Computed values

Formula	Space group	System	Theory	Remark	Result	observed
CS₂	P4₂/mnm	P = 2 GPa	r²SCAN+D3(BJ)	-	mean atomic volume 22.2 A^3/atom	-
CaAg2Si2	I4/mmm	-2.4% biaxial strain in the (100) plane	vdW-DF-C09	-	N(E) within ~0.2 eV of EF 0.273 states/eV per atom; energy relative to the unstrained structure 12.42 meV atom⁻¹; direction-averaged in-plane stress σip (positive for tension) -4.564 GPa	-
Au₄Ti	I4/m	under biaxial strain of +1% in the (001) plane	LDA	doubtful: the average over energy may be far from the value at the Fermi level itself, and can even change the other way	N(E) within ~0.2 eV of EF 0.636 states/eV per atom	-
Hg6TeS3Se2	-	sheet, +0.8% biaxial strain in its plane	SCAN	-	computed Eg 0.47 eV	-
Co₄FePt	Pmm2	-	EAM (force field)	-	VRH shear modulus G 50.20 GPa; E_Hill 137.7 GPa; ν_VRH 0.371; polycrystalline longitudinal elastic wave velocity vl 4.607 km s⁻¹; aggregate shear-wave velocity VS 2.086 km s⁻¹; θD^el 308.7 K	-
CdMg₂Se₄Zn	Cm	-	PET-MAD-S 1.6 (machine-learned potential)	-	softest optical mode frequency at q = 0 (negative if unstable) 47.45 cm⁻¹	-
orthorhombic CuLa₂O₄	-	under biaxial strain of -1% in the (001) plane	r²SCAN	-	mean atomic volume 13.5 A^3/atom	unstrained CuLa2O4 (Cmce): volume = 13.58 Å³/atom (diffraction)
Mg2Ge2As3P	C2	-	MACE-MPA-0 (machine-learned potential)	-	softest optical mode frequency at q = 0 (negative if unstable) 71.17 cm⁻¹	-
CoSc₃Zn₂	P4/mmm	-	LDA	-	mean atomic volume 16.0 A^3/atom	-
Ge₂SeTe	Pm	-	HSE06	-	computed Eg 0.20 eV	-
AsGa₃InSb₃	R3m	[11-20] axis strained uniaxially by -3%	PBEsol	-	mean atomic volume 28.0 A^3/atom	-
Ni₂RuSi₄V₂	P3m1	-	SCAN+rVV10	-	formation energy per atom -0.19 eV atom⁻¹	-